Within HSEsol+SOC, the (110) surface of LuTaO4 (space group C2/m) (11.3 Å film) is found to have a computed electronic band gap of 5.65 eV.
Within r²SCAN, the eta-Ni<sub>3</sub>Ti (0001) surface (thickness t = 10.3 Å) is found to have a density of electronic states g(E) within roughly 0.2 eV on either side of the Fermi level of 0.898 states/eV per atom.
A Sb<sub>S</sub> center (next to 1 Bi and 2 In) in Bi<sub>2</sub>IInS<sub>4</sub> (space group C2/m, No. 12) (1 in every 24 substituted) was studied in OFR2, where its total spin moment m<sub>s</sub> of the cell equals 1.003 μB and its largest atomic spin magnetic moment equals 0.138 μB.
the BNb<sub>2</sub>Ru<sub>6</sub> (111) surface (space group Fm-3m, No. 225) (thickness t = 4.5 Å) was studied in HSE06, where its computed electronic band gap equals 0.00 eV.
Within HSE06, the CuGa<sub>3</sub>Gd (100) surface (space group I4mm, No. 107) (thickness t = 4.1 Å) is found to have a spin polarization ratio near the Fermi energy of -22.38 % and a largest atomic spin magnetic moment of 7.146 μB.
Within r²SCAN+rVV10, Al<sub>5</sub>Ru<sub>6</sub>Ta (space group C2/m, No. 12) is found to have a density of electronic states g(E) within roughly 0.4 eV on either side of the Fermi level of 0.618 states/eV per atom.
Within r²SCAN+rVV10, an O<sub>N</sub> center in Cl<sub>4</sub>NV (space group P-1, No. 2) (1 in every 6 substituted) is found to have a total spin moment m<sub>s</sub> of the cell of 1 μB.
boron nitride (BN) (space group P-6m2, No. 187) was studied in HSE06, where its computed electronic band gap equals 5.68 eV. Measurements on BN (P-6m2) find an optical gap of 6.04 eV (deep-UV cryogenic micro-photoluminescence of the exciton).